DFT results

GGA-PBEsol predicts that monoclinic Co3Ni in P2/m, No. 10 (+1% uniaxial strain along [001]) has an atomic volume of 10.4 Å3/atom.
GGA-PBE gives tetragonal BaPbAl4Te8 in P422, No. 89 a computed VBM–CBM gap of 1.54 eV.
GGA-PBEsol predicts that antiperovskite Sc3InN in Pm-3m has a density of states within about 0.2 eV of the Fermi energy of 0.464 states/eV per atom.
HSE06@PBE gives orthorhombic AsTaO4 in Cmmm, No. 65 (on the lattice of SbTaO4) a computed VBM–CBM gap of 2.73 eV.
GGA-PBE predicts that hexagonal YNi3Sn2 in P-62m, No. 189 has an enthalpy of formation of -0.45 eV per atom.
RPBE predicts that trigonal PdTe2 in P-3m1, No. 164 (+3.6% biaxial strain in the (0001) plane) has an atomic volume of 26.8 Å3/atom. When unstrained PdTe2 (P-3m1) is measured, the volume is 23.90 Å³/atom (113 K, diffraction).
GGA-PBEsol predicts that tetragonal MoPt in P4/mmm, No. 123 has a density of states within about 0.2 eV of the Fermi energy of 0.931 states/eV per atom and a ⟨v_F⟩ of 4.353 10⁵ m/s.
GGA-PBEsol predicts that tetragonal ZrVC2 in P4/mmm, No. 123 has an enthalpy of formation of -0.51 eV per atom.
GGA-PBEsol gives Heusler TmAg2In an atomic volume of 20.4 Å3/atom. When it is measured, the volume is 20.24 Å³/atom (diffraction).
HSE06@PBE predicts that Cs3Bi in Fm-3m (at 2 GPa) has a computed VBM–CBM gap of 1.41 eV. In experiments on Cs3Bi (phase not stated) at ambient pressure, the band gap is 0.55 eV.
GFN1-xTB (tight binding) gives In6AlP5As2 in R3m an atomic volume of 25.9 Å3/atom.
revPBE+D3(BJ) predicts that 1T-SnSe2 (+2.25% uniaxial strain along [11-20]) has a total energy per atom referenced to zero strain of 3.389 meV per atom and a σ_uniaxial (tensile > 0) of 1.891 GPa.